{"compound": "YB₃O₆", "space_group": "Ibam, orthorhombic", "system": "-1.2% biaxial strain in the (100) plane", "method": "PET-OMat-S (machine-learned potential)", "volume [Å³/atom]": 9.9}
{"compound": "Cr₄Nb₂Ge₅", "space_group": "Ibam, orthorhombic", "method": "PBE", "volume [Å³/atom]": 14.4}
{"compound": "WSe₃", "space_group": "P4/ncc, tetragonal", "system": "-1% biaxial strain in the (001) plane", "method": "PET-MAD-S 1.6+D3(BJ) (machine-learned potential)", "remark": "doubtful: it relaxed to a cell whose proportions differ from the given one's by over 8%", "volume [Å³/atom]": 27.2}
{"compound": "ringwoodite (Mg₂SiO₄)", "system": "+1% uniaxial strain along [001]", "experiment": "unstrained Mg2SiO4 (Fd-3m): volume = 9.36 Å³/atom (diffraction)", "method": "PET-OMAD-S+D3(BJ) (machine-learned potential)", "volume [Å³/atom]": 9.3}
{"compound": "Ta₃VN₄O₄", "space_group": "Cm, monoclinic", "method": "CHGNet 0.3.0 (machine-learned potential)", "volume [Å³/atom]": 13.4}
{"compound": "CuPt-ordered GaAlAs2", "space_group": "R3m", "method": "PBEsol", "volume [Å³/atom]": 22.8}
{"compound": "ScNi2VO6", "space_group": "P21/m", "method": "PBE+U", "volume [Å³/atom]": 10.4}
{"compound": "rock-salt HfC", "space_group": "Fm-3m", "method": "PET-OMAD-S (machine-learned potential)", "volume [Å³/atom]": 12.2}
{"compound": "WNi₂Al", "space_group": "Fm3̄m, cubic", "system": "at 16 GPa", "method": "r2SCAN", "volume [Å³/atom]": 11.9}
{"compound": "Ba₃P₆N₈O₆", "space_group": "P3̄, trigonal", "experiment": "volume = 13.03 Å³/atom (297 K, diffraction)", "method": "MACE-MPA-0 (machine-learned potential)", "volume [Å³/atom]": 13.4}
{"compound": "CaCdAsCl", "space_group": "P-6m2", "method": "MACE-MPA-0 (machine-learned potential)", "volume [Å³/atom]": 29.0}
{"compound": "NbVN₂", "space_group": "Pmm2, orthorhombic", "method": "PBEsol", "volume [Å³/atom]": 9.6}
{"compound": "RbNa₅S₆", "space_group": "Amm2, orthorhombic", "system": "-1.5% biaxial strain in the (010) plane", "method": "PET-OMat-S+D3(BJ) (machine-learned potential)", "volume [Å³/atom]": 23.2}
{"compound": "TaNb₃Se₈", "space_group": "P2/m, monoclinic", "method": "r2SCAN", "volume [Å³/atom]": 22.5}
{"compound": "double perovskite Ca₂TiSiO₆", "experiment": "volume = 10.17 Å³/atom (diffraction)", "method": "rigid-ion Morse (force field)", "volume [Å³/atom]": 10.5}
{"compound": "Cu₂ZnZrS₄", "space_group": "I4̄2m, tetragonal", "system": "-1.5% uniaxial strain along [001]", "method": "PET-OMat-S (machine-learned potential)", "volume [Å³/atom]": 20.2}
{"compound": "MoMn₃O₈", "space_group": "P2/m, monoclinic", "system": "+2% biaxial strain in the (001) plane", "method": "PBE", "volume [Å³/atom]": 10.1}
{"compound": "WMoCo₆", "space_group": "P6̄m2, hexagonal", "system": "-1% uniaxial strain along [0001]", "method": "PBE", "volume [Å³/atom]": 11.5}
{"compound": "Mg₂SnPI₃", "space_group": "P4/mmm, tetragonal", "method": "SevenNet-l3i5 (machine-learned potential)", "volume [Å³/atom]": 29.9}
{"compound": "Li₃Fe₃PtO₈", "space_group": "R3̄m, rhombohedral", "method": "PET-OMat-S (machine-learned potential)", "remark": "not the ground state", "volume [Å³/atom]": 10.3}
{"compound": "WS₃", "space_group": "Pm3̄m, cubic", "system": "+1.2% biaxial strain in the (111) plane", "method": "r2SCAN", "volume [Å³/atom]": 25.6}
{"compound": "Co₂AgCu₂", "space_group": "C2/m, monoclinic", "system": "-2% uniaxial strain along [001]", "method": "PBEsol", "volume [Å³/atom]": 12.1}
{"compound": "Hf₃ZrO₈", "space_group": "P4̄m2, tetragonal", "system": "+1.6% biaxial strain in the (110) plane", "method": "LDA", "volume [Å³/atom]": 10.9}
{"compound": "rock-salt NaBr", "system": "at 1.5 GPa", "experiment": "NaBr (Fm-3m) at ambient pressure: volume = 26.64 Å³/atom (diffraction)", "method": "CHGNet 0.3.0+D3(BJ) (machine-learned potential)", "volume [Å³/atom]": 23.9}
{"compound": "4H-Ge", "experiment": "Ge (Fd-3m): volume = 22.64 Å³/atom (298 K, diffraction)", "method": "GFN1-xTB (tight binding)", "volume [Å³/atom]": 24.4}
{"compound": "Li₂TaSbO₆", "space_group": "R3, rhombohedral", "system": "at 3 GPa", "method": "PBE", "volume [Å³/atom]": 10.5}
{"compound": "MoWCo₄", "space_group": "P6̄m2, hexagonal", "method": "EAM (force field)", "volume [Å³/atom]": 12.9}
{"compound": "Pb₂ZrTiO₆", "space_group": "I4/m, tetragonal", "system": "-1.6% biaxial strain in the (001) plane", "method": "PET-OMat-S (machine-learned potential)", "volume [Å³/atom]": 13.2}
{"compound": "Mg₃ZnO₄", "space_group": "Cmmm, orthorhombic", "method": "PBEsol", "volume [Å³/atom]": 9.6}
{"compound": "Ru3WO8", "space_group": "R-3", "system": "+2.4% biaxial strain in the (0001) plane", "method": "PET-OMAD-S (machine-learned potential)", "volume [Å³/atom]": 9.8}
{"compound": "InAlN2", "space_group": "P4/mmm", "method": "PBEsol", "volume [Å³/atom]": 10.7}
{"compound": "KBiTi₂Se₆", "space_group": "P4/mmm, tetragonal", "method": "MACE-MPA-0 (machine-learned potential)", "volume [Å³/atom]": 25.6}